Calculated properties

Q: What does r²SCAN+D3(BJ) give for Ca3SnSe4 [P4/mmm] (at 0.5 GPa)?
A: The atomic volume is 25.9 Å3/atom.

Q: What does B3LYP give for ordered PbSe0.5Te0.5 [Pmm2]?
A: The atomic volume is 35.4 Å3/atom.

Q: What does HSE06 give for AlTa8 [I4/mmm]?
A: The atomic volume is 17.9 Å3/atom.

Q: What does LDA give for MgB2GeO6 [R-3] (+3% biaxial strain in the (11-20) plane)?
A: The atomic volume is 8.9 Å3/atom.

Q: What does r2SCAN give for GaAuPtMg2 [C2/c]?
A: The atomic volume is 18.1 Å3/atom.

Task: estimate the r2SCAN result for ZnLi2I4 [Cmmm].
Answer: atomic volume 30.1 Å3/atom
Experimentally, ZnLi2I4 (Pnma) has a volume of 31.79 Å³/atom (diffraction).

Q: What does BEEF-vdW give for KC [Immm]?
A: The atomic volume is 27.4 Å3/atom.
In the lab, KC (C2/m) shows a volume of 32.07 Å³/atom (diffraction).

Task: estimate the PBEsol result for lonsdaleite (C) [P63/mmc].
Answer: atomic volume 5.6 Å3/atom
In experiments on it, the volume is 5.56 Å³/atom (diffraction).

Q: What does PBEsol give for VGeAs [I4mm]?
A: The atomic volume is 14.4 Å3/atom.

Task: estimate the r2SCAN result for TeO3 [P6322].
Answer: atomic volume 10.9 Å3/atom
As measured, TeO3 (R-3c) has a volume of 11.35 Å³/atom (diffraction).

Q: What does PBEsol give for LiScAuAl [F-43m]?
A: The atomic volume is 16.1 Å3/atom.

Task: estimate the GAM result for Mg2SiTe4 [I-42m].
Answer: atomic volume 36.6 Å3/atom

Task: estimate the r2SCAN result for PtMoW2 [P4/mmm].
Answer: atomic volume 15.6 Å3/atom

Q: What does HSE06 give for SbNO [I212121]?
A: The atomic volume is 20.5 Å3/atom.

Task: estimate the PET-OMat-S+D3(BJ) (machine-learned potential) result for Li2CaO2 [P-3m1].
Answer: atomic volume 10.3 Å3/atom

Q: What does PBEsol give for Sc3AlO6 [R3]?
A: The atomic volume is 10.7 Å3/atom.

Task: estimate the HSE06 result for GaLaCaSi [Amm2].
Answer: atomic volume 26.1 Å3/atom

Q: What does SCAN give for Pd3Pt [I4/mmm]?
A: The atomic volume is 14.7 Å3/atom.

Task: estimate the EAM (force field) result for B11 TiAg [P4/nmm].
Answer: atomic volume 17.7 Å3/atom
Experimentally, TiAg (P4/mmm) has a volume of 17.17 Å³/atom (diffraction).

Task: estimate the rVV10 result for HfSSe [P3m1] (-0.8% biaxial strain in the (0001) plane).
Answer: atomic volume 23.9 Å3/atom

Q: What does WC give for RbNaTeSe [P3m1]?
A: The atomic volume is 36.7 Å3/atom.

Task: estimate the PBEsol result for AlGa3Sb2As2 [Fmm2].
Answer: atomic volume 25.6 Å3/atom

Task: estimate the r2SCAN result for MnCu2SiSe4 [I-42m] (+1.6% biaxial strain in the (001) plane).
Answer: atomic volume 21.9 Å3/atom

Q: What does PBEsol give for SnCs2Se3 [Cmcm]?
A: The atomic volume is 37.2 Å3/atom.
In the lab, SnCs2Se3 (C2/m) shows a volume of 41.20 Å³/atom (diffraction).